First-principles data

| crystal | space group | system | method | remark | top zone-centre optical mode [1/cm] | experiment |
|---|---|---|---|---|---|---|
| Ni4AgCuSn2 | R-3m | - | MACE-MPA-0 (machine-learned potential) | without LO-TO splitting | 191 | - |
| SrGa$_{2}$ | P6/mmm | - | DFT-LDA | without LO-TO splitting | 233 | - |
| Au2PdIn | P4/mmm | - | DFT-LDA | without LO-TO splitting | 179 | - |
| Hg$_{8}$SSe$_{4}$Te$_{3}$ | P3m1 | - | Stillinger-Weber (force field) | without LO-TO splitting | 324 | - |
| SnGe | P63mc | -1.2% biaxial strain in the (11-20) plane | PET-OMAD-S (machine-learned potential) | without LO-TO splitting | 229 | - |
| NiCuAl$_{2}$ | P4/mmm | +1.2% isotropic strain within the (001) plane | MACE-MPA-0 (machine-learned potential) | without LO-TO splitting | 336 | - |
| Al$_{2}$PSb | R3m | +1% isotropic strain within the (0001) plane | DFT-LDA | without LO-TO splitting | 417 | - |
| ZnGeN$_{2}$ | R3m | [11$\bar{2}$0], [1$\bar{1}$00] shear strain component = +0.75% | SevenNet-l3i5 (machine-learned potential) | without LO-TO splitting | 755 | unstrained ZnGeN2 (Pna21): highest zone-centre phonon 785.9 cm⁻¹ (single crystal, polarized micro-Raman) |